Calculated properties

## In₂AgAsTe₂ in I4̄m2
DFT-HSE06 results
volume: 32.2 Å³ per atom

## VWSiGe in Pmm2
DFT-r2SCAN results
volume: 14.6 Å³ per atom

## Ag₂BeSiTe₄ in I4̄
DFT-r2SCAN results
volume: 28.1 Å³ per atom

## Ga₂MgSe₂Te₂ in C2, -1% biaxial strain parallel to (100)
DFT-PBEsol results
volume: 27.9 Å³ per atom

## HgBr₂ (mercury dibromide) in P3m1
rVV10 results
volume: 30.2 Å³ per atom
measured: HgBr2 (Cmc21): volume 32.73 Å³/atom (diffraction)

## ZnPt₂Sc in I4/mmm, ε_[100] = -1.5%, uniaxial
MACE-MPA-0 (machine-learned potential) results
volume: 16.0 Å³ per atom

## Na2SCl4IBr in I4
r2SCAN+D3(BJ)-ATM+SOC results
volume: 28.4 Å³ per atom

## B2 cobalt monoaluminide in Pm3̄m
MACE-MPA-0 (machine-learned potential) results
volume: 11.6 Å³ per atom

## YB2 in I4/mmm
DFT-PBEsol results
volume: 15.0 Å³ per atom
measured: YB2 (P6/mmm): volume 11.98 Å³/atom (diffraction)

## Cd₆PtPdSr₂ in Amm2
DFT-r2SCAN results
volume: 24.7 Å³ per atom

## SnCs₂Cl₂I₂ in I4/mmm, +1.6% biaxial strain parallel to (100)
DFT-r2SCAN results
volume: 44.1 Å³ per atom

## Rh₂RuYC in P4/mmm
DFT-PBEsol results
volume: 13.9 Å³ per atom

## YSH in P63/mmc, +1% biaxial strain in the (11-20) plane
DFT-PBEsol results
volume: 14.8 Å³ per atom

## ZrCu₂S₃ in C2/m
DFT-PBEsol results
volume: 18.0 Å³ per atom

## TiHf₂CN₂ in I4/mmm
DFT-PBEsol results
volume: 11.0 Å³ per atom

## Mg3In2O6 in R3m
r2SCAN+D3(BJ)-ATM results
volume: 12.7 Å³ per atom

## Al₄RuZr₅ in P4/mmm
r2SCAN+D3(BJ) results
volume: 18.7 Å³ per atom

## PtNa₂ in Fm3̄m
DFT-PBEsol results
volume: 25.3 Å³ per atom

## ZnMgSe₂ in Pmn2₁
PET-OMAD-S (machine-learned potential) results
remark: doubtful: it relaxed to a cell whose proportions differ from the given one's by over 8%
volume: 22.0 Å³ per atom

## SrCs₂H₄ in I4/mmm
vdW-DF2 results
volume: 27.0 Å³ per atom

## Hg₃BeS₄ in I4̄2m, +1% biaxial strain parallel to (001)
DFT-HSE06 results
volume: 22.5 Å³ per atom

## Sn₂HgMgAs₄ in I4̄
DFT (LDA) results
volume: 27.0 Å³ per atom

## RhVNb₂ in P4/mmm
WC results
volume: 15.5 Å³ per atom

## TaAu in Cmme, at 5 GPa
DFT-PBEsol results
volume: 16.8 Å³ per atom